Calculated properties

LDA run on Bi5SbS3Te6, neutral V_S defect (site 2 of 3) in a sheet, supercell of 30 atoms (remark: doubtful: the cells may differ in a second way, such as a distortion that only some of them made, so their differences needn't come from the stated change) finished: electron affinity = 4.52 eV
HSE06 run on ZrCoSi [P21/m] (remark: doubtful: it includes the strain energy of another functional's geometry) finished: formation energy = -0.68 eV/atom
PET-MAD-S 1.6 (machine-learned potential) run on Pd3NiSe6 [R3, rhombohedral], S_Se defect (site 1 of 2), substituted fraction x = 1/24 finished: substitution energy = 0.04 eV
EAM (force field) run on FeCoPtNi [R3m] (remark: doubtful: the cell is unstable against strain in DFT) finished: elastic constant C44 = 45.05 GPa, Poisson's ratio (Hill average) = 0.369, longitudinal speed of sound in a polycrystal = 4.327 km/s, transverse speed of sound in a polycrystal = 1.970 km/s, elastic Debye temperature = 289.3 K
AM05 run on PtAgBi2 [P-3m1, trigonal], Si_Bi defect, substituted fraction x = 1/18 finished: density of states within about 0.4 eV of the Fermi level = 0.373 states/eV per atom
PET-OMat-S (machine-learned potential) run on SnGe4Si [Pm], neutral Sn vacancy (next to 4 Ge), 24-atom cell, from the pure elements finished: formation energy = 2.04 eV
HSE06 run on AcZnPO [R-3m, rhombohedral] finished: calculated widest gap near the Fermi level = 1.734 eV, calculated gap between filled and empty levels = 1.734 eV
HSE06 run on GaAlSSe2 (010) surface [Cc, monoclinic], film 5.7 angstroms in thickness finished: mean distance to the nearest neighbour = 2.259 Å, distance between the film's outermost nuclei = 4.175 Å, shortest distance between two atoms = 2.187 Å
AK13 run on Y3InO6 [R-3, rhombohedral], Ti_Y defect, substituted fraction x = 1/12 finished: calculated widest gap near the Fermi level = 2.835 eV, calculated gap between filled and empty levels = 1.209 eV [experiment: Y1.5In0.5O3 (alloy, Ia-3): band gap = 4.7 eV (film, UV-vis transmission)]
LDA run on TiRhAs [F-43m] finished: hole mass (harmonic mean over directions) = 0.583 m_e
r2SCAN run on CaTi2O4-type magnesium aluminate, Fe_Mg defect, substituted fraction x = 1/6 finished: lattice constant a = 2.778 Å, lattice constant b = 9.186 Å, lattice constant c = 9.384 Å, mean distance from the doped site to its 6 nearest neighbours = 2.164 Å, change in volume per atom = 0.401 %
r2SCAN run on HfTa2WSi2 [Fmm2, orthorhombic], Ge_Si defect, substituted fraction x = 1/12 finished: lattice constant a = 5.076 Å, lattice constant b = 8.756 Å, lattice constant c = 8.735 Å, mean distance from the doped site to its 10 nearest neighbours = 2.646 Å, change in volume per atom = 0.386 %
PBEsol run on PbCd3Se3Te [Pmm2], neutral Cd vacancy (next to 2 Se and 2 Te), 32-atom cell, from the pure elements finished: formation energy = 2.08 eV
optB88-vdW run on Rb2ZrBr6 [I4/m], Ba substituting for Rb, 1 in 8 (remark: doubtful: it includes the strain energy of another functional's geometry) finished: substitution energy = -0.79 eV
HSE06 run on Hf4ZnGeC2 [P-6m2, hexagonal], Sc_Hf defect (site 2 of 2), substituted fraction x = 1/16 finished: density of states within about 0.4 eV of the Fermi level = 0.316 states/eV per atom
SOGGA run on CoCuSn4 (11-20) surface [R-3m, rhombohedral], film 6.6 angstroms in thickness finished: density of states within about 0.2 eV of the Fermi level = 0.776 states/eV per atom